First-principles data

## tetragonal Cu2AuSiS4 (I-42m, tetragonal)
r2SCAN meta-GGA results
cell volume per atom: 18.5 Å³ per atom

## hexagonal HgLaMg2P3 (P63/mmc, hexagonal), +2.4% [11-20] uniaxial strain
DFT-LDA results
cell volume per atom: 23.5 Å³ per atom

## B19 WIr (Pmma), +0.75% biaxial strain in the (100) plane
PET-OMat-S (machine-learned potential) results
cell volume per atom: 15.3 Å³ per atom
measured: unstrained WIr (Pmma): volume 14.78 Å³/atom (diffraction)

## tetragonal Hf2Si (I4/mcm, tetragonal)
HSEsol results
cell volume per atom: 18.3 Å³ per atom